Simulation summary

| compound | symmetry | case | method | remark | result | expt. |
|---|---|---|---|---|---|---|
| CdI2-type GeI2 | - | - | HSE06 | - | calculated band gap 2.59 eV | band gap 2.59 eV (optical measurement) |
| Nb2ZnGa5 | Cmmm | - | HISS+SOC | - | density of states within about 0.2 eV of the Fermi level 0.218 states/eV per atom | - |
| RbVBr6 | #12 | on the lattice of RbVCl6 | r2SCAN | - | lowest optical phonon at the zone centre (negative if imaginary) 40.56 cm⁻¹ | - |
| Ba2SrS3 | #164 | - | WC | without LO-TO splitting | top optical phonon 248 cm⁻¹ | - |
| AlGa2N3 | #44 | - | revTPSS | - | calculated smallest direct gap 2.342 eV | AlGa2N3 (alloy, P63mc): band gap 4.09 eV (film, photoluminescence peak) |
| LaAuSTe | #166 | - | vdW-DF-C09 | - | energy of formation -1.21 eV per atom | - |
| BaCa3SbTe2Cl | #71 | - | AM05 | - | energy of formation -1.54 eV per atom | - |
| TaPt5 | #65 | at 4 GPa | EAM (force field) | - | lowest optical phonon at the zone centre (negative if imaginary) 85.49 cm⁻¹ | - |
| HfZr3S3Se5 | #156 | - | HISS | - | calculated band gap 1.30 eV | - |
| GeSi4C5 | #160 | - | PET-OMat-S+D3(BJ) (machine-learned potential) | - | shear modulus (Hill average) 177.6 GPa; Young's modulus (Hill average) 415.9 GPa; elastic constant C11 479.5 GPa; elastic constant C12 91.84 GPa; elastic constant C13 58.78 GPa; elastic constant C33 518.3 GPa | - |
| MgGa2SeS2Te | #1 | - | PET-OMat-S (machine-learned potential) | - | volume 26.3 Å³ per atom | - |
| In2Al3GaAs4P2 | #8 | at 4 GPa | r2SCAN | - | lowest optical phonon at the zone centre (negative if imaginary) 34.53 cm⁻¹ | - |
| Mg3Hg2ZnTe6 | #156 | - | DSH | - | calculated smallest direct gap 1.344 eV | - |
| CsVCl6 | #12 | - | r2SCAN | doubtful | mean electron mass 2.54 electron masses | - |
| Ta2WV2C5 | #156 | - | optB88-vdW | doubtful: it includes the strain energy of another functional's geometry | energy of formation -0.20 eV per atom | - |
| Hf2TiSiO8 | I-4m2 | at 9 GPa | PBEsol | - | calculated smallest direct gap 3.932 eV | - |
| Na3SeO4F | P-43m | - | TASK | - | mean electron mass 0.96 electron masses | - |
| SrCaCdGa | #216 | - | OFR2 | - | density of states within about 0.2 eV of the Fermi level 0.590 states/eV per atom; mean Fermi velocity 6.323 10⁵ m/s | - |
| InGa5BSb7 | #160 | - | PBEsol | - | volume 27.8 Å³ per atom | - |
| Cs2PbClBr5 | #107 | - | PET-OMAD-S+D3(BJ) (machine-learned potential) | without LO-TO splitting | top optical phonon 234 cm⁻¹ | - |
| Nb3CN2 | #189 | - | r2SCAN | - | resistivity at 300 K 27.2 μΩ cm | - |
| BaMnGe | P4/nmm | - | r2SCAN | - | net moment 1.37 μB per atom | - |
| PdPt3 | #139 | on the lattice of PdCu3 | r2SCAN | without LO-TO splitting | top optical phonon 319 cm⁻¹ | - |
| CoPtAl5 | #8 | - | r2SCAN | - | volume 14.2 Å³ per atom | - |
| Zn3Ga3Si2TaO14 | P321 | - | r2SCAN | - | volume 11.0 Å³ per atom | - |
| VRhSb | F-43m | at 5 GPa | HSE06 | - | volume 17.9 Å³ per atom | - |
| Zr3SSe5 | #156 | -1% biaxial strain in the (0001) plane | rVV10 | - | energy relative to the unstrained cell 2.119 meV/atom; mean in-plane stress, positive in tension -1.350 GPa | - |
| SbSI | #12 | - | AFQMC | - | cohesive energy 2.775 eV/atom | - |
| In5PAs4 | R3m | - | PET-OMAD-S+D3(BJ) (machine-learned potential) | without LO-TO splitting | top optical phonon 322 cm⁻¹ | - |
| HfMoPtS6 | #156 | - | rVV10 | - | energy of formation -0.91 eV per atom | - |
| TaNbBi2 | #25 | - | r2SCAN | - | lowest optical phonon at the zone centre (negative if imaginary) 38.99 cm⁻¹ | - |
| VRh2Ga | #123 | - | PBEsol | - | elastic constant C13 187.1 GPa; elastic constant C33 314.9 GPa; elastic constant C44 129.8 GPa; Drude plasma energy (mean over directions) 5.735 eV; Drude plasma energy (in the basal plane) 5.421 eV; Drude plasma energy (along c) 6.317 eV | - |